DFT results

- monoclinic BiInP$_2$ (Cm): PBEsol heat of formation 0.17 eV per atom
- rhombohedral CaZnFe$_4$O$_8$ (R3m): rSCAN (remark: doubtful: it includes the strain energy of another functional's geometry) heat of formation -1.85 eV per atom
- orthorhombic MoVO$_3$F$_2$ (Cmcm): PBE+U heat of formation -2.46 eV per atom
- orthorhombic Eu$_3$Pd$_6$Sn$_5$ (Pmmn): PBE+U heat of formation -0.69 eV per atom
- stannite-type copper iron tin selenide: r²SCAN heat of formation -0.36 eV per atom; vs expt.: formation enthalpy = -254 kJ/mol (298.15 K, calorimetry of direct synthesis from the elements)
- Zn7S4Se3 (R3m): PBEsol+D3(BJ) (remark: doubtful: it includes the strain energy of another functional's geometry) heat of formation -0.74 eV per atom
- rhombohedral TiInO$_3$ (R3c): LDA (remark: doubtful: it includes the strain energy of another functional's geometry) heat of formation -2.54 eV per atom
- trigonal Mn$_2$Co$_5$Pt$_3$ (P3m1): PET-OMat-S (machine-learned potential) heat of formation 0.09 eV per atom
- Li2NbOsO6 (R3): RPBE (remark: doubtful: it includes the strain energy of another functional's geometry) heat of formation -1.74 eV per atom
- tetragonal AgAuO (P4/mmm): PBE heat of formation 0.21 eV per atom
- hexagonal CaGa$_2$ (P6$_3$/mmc): r²SCAN heat of formation -0.60 eV per atom; vs expt.: formation enthalpy = -116 kJ/mol (give or take 0.05, at 298 K, by liquid-gallium solution calorimetry)
- cubic GaAlO$_3$ (Pm$\bar{3}$m): PBEsol heat of formation -1.62 eV per atom